DFT results

O6 Pb1 Sr1 Ti2 (P4/mmm, no. 123), under 9 GPa pressure
functional: GGA-PBE
remark: doubtful
conduction-band effective mass: 0.62 m₀

W2Se3Te, sheet, +0.75% uniaxial strain in its plane, at right angles to a shortest lattice vector
functional: GGA-PBE
strain energy E_s: 0.571 meV per atom
in-plane uniaxial stress (+ tensile, − compressive): 0.778 N/m

silica (C2/c, no. 15), (010)-plane biaxial strain: +0.8%
functional: HSE
computed direct gap E_g,dir: 7.282 eV
measured: unstrained SiO2 (P42/mnm): optical gap = 8.75 eV (single crystal, 290 K, optical absorption threshold)

Ca1 O6 Pb1 Sn2 (P4/mmm, no. 123)
functional: GGA-PBE
elastic stiffness c33: 274.6 GPa
elastic stiffness c44: 70.10 GPa
ν_H: 0.269
longitudinal sound speed in the polycrystalline material: 6.012 km/s
v_t (polycrystal): 3.380 km/s
θ_D from elastic constants: 467.9 K

Al1 Ga1 In1 N3 (P3m1, no. 156), (0001)-plane biaxial strain: +2.25%
functional: PET-OMat-S (machine-learned potential)
strain energy E_s: 12.30 meV per atom
average of the two in-plane principal stresses (tension taken as positive): 6.583 GPa

NaCl-type tin antimonide, -1% [001] uniaxial strain
functional: SCAN
computed energy gap: 0.00 eV
measured: unstrained SnSb (phase not stated): band gap = 0 eV (a metal, no gap)

CaMnBi2 (P4/nmm), +3% shear strain between [110] and [001]
functional: GGA-PBE
remark: not the ground state
average nearest-neighbor distance: 3.051 Å
shortest center-to-vertex distance in the Mn coordination polyhedron: 2.814 Å
distance from Mn to its farthest first-shell neighbor: 2.814 Å

In3Ga2P5 (R3m), -1.5% uniaxial strain along [11-20]
functional: GGA-PBEsol
a-axis lattice constant: 4.030 Å
lattice parameter c: 49.71 Å
calculated density: 4.597 g/cm³
average nearest-neighbor distance: 2.433 Å
shortest center-to-vertex distance in the P coordination polyhedron: 2.349 Å
distance from P to its farthest first-shell neighbor: 2.544 Å

ordered Al0.5In1.5O3 (R32, no. 155), R3 atomic arrangement with 38% mixed pairs
functional: r²SCAN
conduction-band effective mass: 0.24 m₀

Ir1 Pd3 (P-6m2, no. 187), under 4 GPa pressure
functional: DFT-LDA
relative change in volume ΔV/V_0: -1.442 %

Fe4 Ge7 Zr4 (Fmmm, no. 69)
functional: GGA-PBE
max. atomic spin moment m_s: 1.440 μ_B

Si2N2O (Cmc21), +1% uniaxial strain along [001]
functional: PBEsol+D3(BJ)
strain energy E_s: 1.080 meV per atom
axial stress under uniaxial loading (tensile positive): 2.924 GPa